DFT results

GeSi4C4Sn [I-4], -0.75% [001] uniaxial strain
functional: optB88-vdW
calculated band gap: 1.15 eV

β-molybdenum disilicide [P6_222], (10-10)-plane biaxial strain: +2.4%, cell clamped out of plane
functional: PBEsol
remark: without LO-TO splitting
top zone-centre optical mode: 384 cm^-1
measured: unstrained MoSi2 (I4/mmm): highest zone-centre phonon 440 cm⁻¹ (Raman scattering)

Ga5PAs2Sb2 [Imm2]
functional: LDA
remark: doubtful: the gap is so narrow that the bands may be crossed or inverted
calculated band gap: 0.02 eV

LuNi2Si2 [I4/mmm], -2% [100] uniaxial strain
functional: SOGGA
cell volume per atom: 13.9 Å³ per atom

anatase TiO2 [I41/amd], +4.5% shear strain between [001] and [100]
functional: r2SCAN
mean nearest-neighbour distance: 1.930 Å
smallest first-neighbour distance of titanium: 1.928 Å
longest Ti–neighbour distance in the first coordination sphere: 1.991 Å

WTi2C3 [Cm]
functional: HSE06
E_form: -0.20 eV per atom

chalcopyrite copper indium diselenide [I-42d]
functional: B1WC
cell volume per atom: 24.0 Å³ per atom
measured: volume 24.26 Å³/atom (diffraction)

Ba2LaNbO6 [I4/m], -1.6% [100] uniaxial strain
functional: r²SCAN+rVV10
E(ε) − E(0): 1.696 meV/atom
uniaxial stress σ (positive in tension): -2.115 GPa